Simulation summary

Formula	Space group	System	measured	Theory	Remark	Result
beta′-TaRu	-	-	volume 15.79 Å³/atom (diffraction)	LDA	-	volume 15.2 A^3/atom
Sn2SSe3	P-3m1, No. 164	+1% biaxial strain in the (0001) plane	-	PBE+D3	-	harmonic mean of the directional hole effective masses 0.589 m0; strain energy 1.786 meV/atom; mean in-plane normal stress in the tension-positive convention 1.088 GPa
FeCo2Ni	P2/m	-	-	PET-OMat-S (machine-learned potential)	-	G_Hill 84.10 GPa; VRH Young's modulus 215.3 GPa; VRH Poisson's ratio 0.280; polycrystalline longitudinal elastic wave velocity vl 5.608 km/s; transverse sound velocity vt of the polycrystalline aggregate 3.100 km/s; θD^el 462.0 K
HfZr2TiN4	C2	-	-	PBE	-	formation energy -1.66 eV/atom
Cd3S2Se	I4/mmm	-	-	WC	doubtful	density of states within about 0.2 eV of the Fermi energy 0.093 states/eV per atom
FePtNi2	P-6m2	-	-	LAK	-	density of states within about 0.2 eV of the Fermi energy 1.105 states/eV per atom; ⟨vF⟩ 3.029 10⁵ m/s; degree of spin polarisation around EF -73.18 %; largest atomic spin magnetic moment 3.059 Bohr magnetons
SiGe5N8	Pm, No. 6	-	-	WC	-	calculated Eg 2.48 eV
AlInSe2Te	R3m	-	-	PBE+D3(BJ)	-	formation energy -0.48 eV/atom
NbSI2	-	sheet	-	LDA	doubtful	harmonic mean of the directional hole effective masses 4.303 m0
Al4PAs3	Pmm2, No. 25	+2.25% biaxial strain in the (001) plane, other dimensions held	-	PBE	-	harmonic mean of the directional hole effective masses 0.245 m0
perovskite cesium cadmium fluoride	-	-	-	GW (G0W0@PBE)	-	calculated lowest direct bandgap 7.415 eV
tellurium-I	-	-0.75% biaxial strain in the (0001) plane	unstrained Te (P3121): volume 33.94 Å³/atom (diffraction)	PET-OMat-S+D3(BJ) (machine-learned potential)	-	volume 32.6 A^3/atom